Simulation summary

According to LDA, YAgOSe (space group R-3m) has an electron band mass of 0.28 m_e. At the MS-PBEl level, a neutral O vacancy (site 3 of 6) in La2YScO6 (space group Pm) (30-atom cell, from the pure elements) (remark: doubtful: it includes the strain energy of another functional's geometry) shows a defect formation enthalpy ΔH$_{f}$ of 6.04 eV. At the PBEsol level, a neutral Mn vacancy in MnFe4Co2Ni (space group I4/mmm) (32-atom cell, from the pure elements) shows a defect formation enthalpy ΔH$_{f}$ of 1.33 eV. At the HSE06 level, RbBrF (space group Fmmm, orthorhombic) shows a computed bandgap energy of 3.69 eV. At the HSE06 level, MgB$_{4}$(001) (space group Pnma, orthorhombic) (3.7 Å film) (remark: doubtful) shows a work function Φ of 3.84 eV. At the r2SCAN level, In$_{3}$La$_{4}$ (space group R$\bar{3}$, rhombohedral) shows a lattice parameter a of 14.84 Å, a unit cell dimension c of 6.920 Å, a volumetric mass density of 6.794 g cm⁻³, an average nearest-neighbor distance of 3.266 Å and a minimum atomic pair distance r$_{min}$ of 3.178 Å. According to DD-r²SCANH, As on the Te site (AsTe) in ZnFr$_{2}$Te$_{2}$ (space group C2/c, monoclinic) (1 in 12) (remark: doubtful) has a computed largest gap near E$_{F}$ of 2.045 eV. According to PBEsol, the neutral H interstitial (H$_{i}$) in Bi$_{2}$Ti$_{6}$N (space group P$\bar{3}$m1, trigonal) (27-atom cell) has a density of electronic states g(E) within roughly 0.4 eV on either side of the Fermi level of 0.963 states/eV per atom. At the rVV10 level, HgPF6Br (space group P1) shows a cell volume per atom of 16.0 Å³/atom. According to r²SCAN+SOC, HfMgAs$_{2}$(11$\bar{2}$0) (space group R3m, rhombohedral) (7.6 Å film) has a computed bandgap energy of 0.29 eV. According to r²SCAN+rVV10, a sheet of CaTlI3 (space group P21/m) (2 layers) has a computed bandgap energy of 3.55 eV. Measurements on bulk SnCa2O4 (Pbam) find a band gap of 5.05 eV. According to HSE12s, SnCa$_{2}$O$_{4}$(100) (space group Pbam, orthorhombic) (8.6 Å film) has a computed minimum direct energy gap of 3.228 eV. At the r²SCAN+D3(BJ) level, a sheet of ZrTi2Se6 (space group C2/m) (2 layers) shows an ionization energy of 5.49 eV. According to r²SCAN+rVV10, Ga$_{3}$CoTi$_{2}$ (space group P6$_{3}$/mmc, hexagonal) has a cell volume per atom of 14.2 Å³/atom. According to LDA, SnSi$_{2}$Ge$_{3}$(110) (space group C2/m, monoclinic) (7.9 Å film, hydrogen-capped) (remark: doubtful: it includes the strain energy of another functional's geometry) has a surface energy γ relative to the bulk crystal and gas-phase H$_{2}$ of 0.087 J m⁻². At the HISS level, GaAuS$_{2}$(010) (space group Cc, monoclinic) (12.6 Å film) (remark: doubtful: it includes the strain energy of another functional's geometry) shows a surface energy of 0.30 J m⁻². According to r²SCAN+rVV10, a neutral O interstitial in IrMnO4 (space group I41md) (24-atom cell) has a net spin magnetization integrated over the cell of 0.000 Bohr magnetons and a max. atomic spin moment m$_{s}$ of 2.525 Bohr magnetons. According to r2SCAN, Ca2PdH4 (space group I4/mmm) has a cell volume per atom of 12.4 Å³/atom. According to HSE12, the (100) surface of PbTe3 (space group P4/nmm) (8.9 Å film) (remark: doubtful: it includes the strain energy of another functional's geometry) has a surface energy of 0.10 J m⁻². Experimentally, RuB2 (Pmmn) has a volume of 8.97 Å³/atom (diffraction). At the PBEsol level, orthorhombic RuB$_{2}$ shows a cell volume per atom of 8.9 Å³/atom. According to r2SCAN, Cu$_{2}$NiMg$_{4}$ (space group R$\bar{3}$m, rhombohedral) has a lattice parameter a of 4.357 Å and a unit cell dimension c of 21.16 Å. At the r²SCAN+rVV10 level, VW2Cr3 (space group P4/mmm) shows a density of electronic states g(E) within roughly 0.2 eV on either side of the Fermi level of 0.569 states/eV per atom. According to r2SCAN, ZnCdMg$_{2}$Te$_{4}$ (space group R3m, rhombohedral) has an E$_{form}$ of -0.80 eV per atom. At the r2SCAN level, S on the P site (SP) in YBaP$_{2}$O$_{8}$ (space group P$\bar{3}$m1, trigonal) (1 in 6) shows a density of electronic states g(E) within roughly 0.4 eV on either side of the Fermi level of 0.661 states/eV per atom. At the r²SCAN-L level, Au$_{2}$Nb (space group P6/mmm, hexagonal) shows a density of electronic states g(E) within roughly 0.4 eV on either side of the Fermi level of 0.384 states/eV per atom. At the PBEsol+U level, PtCuF$_{6}$ (space group P$\bar{1}$, triclinic) shows a max. atomic spin moment m$_{s}$ of 0.774 Bohr magnetons. According to PBEsol, AlCdCuS$_{3}$ (space group Cm, monoclinic) has an arithmetic mean of the Voigt and Reuss shear moduli of 27.20 GPa, an E$_{VRH}$ of 73.11 GPa, a Hill-averaged Poisson ratio of 0.344, a longitudinal sound velocity v$_{l}$ (polycrystalline) of 5.263 km/s and a polycrystalline transverse sound velocity of 2.566 km/s. At the Stillinger-Weber (force field) level, Hg$_{2}$Zn$_{3}$Se$_{2}$Te$_{3}$ (space group Cm, monoclinic) shows a K$_{0}$ of 55 GPa. According to HSE06, the (010) facet of TbTaO4 (terbium orthotantalate) (space group C2/c, no. 15) (10.9-Å-thick slab) has a net spin moment of 1.00 Bohr magnetons per atom. Experimentally, Al2S3 (wurtzite) has a band gap of 4.1 eV (298 K). According to HSE06, Al2S3 (space group I41md) has a computed bandgap energy of 4.26 eV. At the HISS level, a thin film exposing the (11$\bar{2}$0) face of IrB (about 14 Å thick, with Ru for the outermost Ir) shows a work function Φ of 4.59 eV. At the r2SCAN level, Hg$_{3}$BeTe$_{3}$S (space group Pm, monoclinic) (remark: doubtful: the gap is so narrow that the bands may be crossed or inverted) shows a computed bandgap energy of 0.09 eV.